Computed values

Calculations on Ba₂IrCuO₆ in I4/m with r2SCAN yield a spin polarization P close to the Fermi level of 42.07 %.
Calculations on a neutral Cuᵢ center in CuZnCr₄S₈ in I4̄m2 (cell size N_atoms = 28) with HISS yield a net μ_spin per cell of 23.03 μB and a max. atomic spin moment m_s of 2.976 μB.
With vdW-DF2, we obtain for a Ti_Mo center (site 3 of 4) in Nb₃Mo₁₃ in Pm3̄m (site fraction 1/26) a density of states within about 0.4 eV of the Fermi energy of 0.583 states/eV per atom.
Calculations on ordered Sn₀.₇₅Ge₀.₂₅O₂ in Immm with PBEsol yield a V/N of 11.5 Å³/atom.
Calculations on a Cr_In center (6-fold site) in In₃S₄ in I4₁/amd (site fraction 1/12) with N12 (remark: doubtful: it includes the strain energy of another functional's geometry) yield a substitutional energy of -0.64 eV.
Calculations on a neutral Geᵢ center in ordered Mg₂Si₀.₂₅Ge₀.₇₅ in Pm3̄m (cell size N_atoms = 24) with PBEsol (remark: doubtful: the moment doesn't fit the electron count, so bands are partly filled on this k-mesh) yield a net μ_spin per cell of 0.825 μB and a max. atomic spin moment m_s of 0.035 μB.
Calculations on a neutral Va_Nb center in NbCoNiAl in F4̄3m (cell size N_atoms = 32) with WC yield a density of states within about 0.4 eV of the Fermi energy of 0.950 states/eV per atom, a spin polarization P close to the Fermi level of -4.89 %, a net μ_spin per cell of 2.742 μB and a max. atomic spin moment m_s of 0.419 μB.
Calculations on the (112̄0) face of Hg₃S₂Se in P3m1 (film thickness 4.2 Å) with rMS-RPBEl (remark: doubtful: it includes the strain energy of another functional's geometry) yield a surface energy of -0.01 J/m².
With MACE-MPA-0 (machine-learned potential), we obtain for IrZnIn₂ in P6₃/mmc a ΔH_f of -0.12 eV atom⁻¹.
Calculations on ordered LaTa₀.₅Nb₀.₅O₄ in C2 with rSCAN yield a calculated largest energy gap near the Fermi level of 4.270 eV and a calculated E_gap (HOMO-LUMO) of 4.270 eV.
As measured, undoped Ag2CdSiS4 (Pmn21) has a band gap of 2.56 eV (powder, diffuse reflectance). With HSE06, we obtain for a Hg_Cd center in wurtz-stannite Ag₂CdSiS₄ (site fraction 1/4) a calculated largest energy gap near the Fermi level of 2.039 eV and a calculated E_gap (HOMO-LUMO) of 2.039 eV.
Calculations on Hf substituting for Zn in ZnTe in F-43m (6.25% Hf) with r2SCAN yield a net μ_spin per cell of 2 μB and a max. atomic spin moment m_s of 1.013 μB.
With r2SCAN, we obtain for the (001) face of Mg₈Bi in I4/mmm (film thickness 8.9 Å) a surface energy of 0.69 J/m².
With WC, we obtain for the (010) face of Ag₂Cr₂SiS₆ in C2/m (film thickness 10.2 Å) (remark: not the ground state) a net magnetization of 0.55 μ_B/atom.
With HSE03, we obtain for NaO₃ in Imm2 a calculated band-gap energy of 0.00 eV.
With revM11, we obtain for a Re_Mg center in NiAs-type MgTe (site fraction 1/18) a calculated E_gap (HOMO-LUMO) of 5.925 eV, a net μ_spin per cell of 1 μB and a max. atomic spin moment m_s of 1.064 μB.
With DD-r²SCANH, we obtain for vanadium incorporated on the Cd sublattice in CdIn₂O₄ in I4₁/amd (site fraction 1/4) (remark: doubtful: the moment doesn't fit the electron count, so bands are partly filled on this k-mesh) a calculated largest energy gap near the Fermi level of 1.134 eV, a calculated E_gap (HOMO-LUMO) of 0.000 eV, a net μ_spin per cell of 2.5 μB and a max. atomic spin moment m_s of 1.960 μB.
Calculations on ordered Ir₂Te₀.₇₅S₂.₂₅ in P1 with PBEsol yield a ΔH_f of -0.25 eV atom⁻¹.
Calculations on the (112̄0) face of ZrNb₂WN₄ in P3m1 (film thickness 7.4 Å) with r2SCAN yield a surface energy of 2.29 J/m².
With LDA, we obtain for the (101̄0) face of BaPdO₃ in P6₃mc (film thickness 14.7 Å) an ionization potential of 3.66 eV.
With HSE06+D3(BJ), we obtain for ordered Sn₀.₅Ge₀.₅S₀.₅Se₁.₅ in Cm a calculated minimum direct energy gap of 0.965 eV.
Calculations on a neutral Al-on-Ta antisite in TaCu2Al in P4mm (32-atom cell) with PBEsol yield a density of states within about 0.4 eV of the Fermi energy of 0.403 states/eV per atom.
Calculations on ordered Mg₀.₅Cd₀.₅Te in Pmc2₁ with DD-RSH-CAM yield a calculated largest energy gap near the Fermi level of 2.841 eV and a calculated E_gap (HOMO-LUMO) of 2.841 eV.
With r2SCAN, we obtain for Fe₃Al₂B₂ in Cmmm a polycrystalline longitudinal elastic wave velocity v_l of 7.102 km s⁻¹, a transverse sound velocity v_t of the polycrystalline aggregate of 4.020 km s⁻¹ and a Debye temperature from elastic constants of 623.9 K.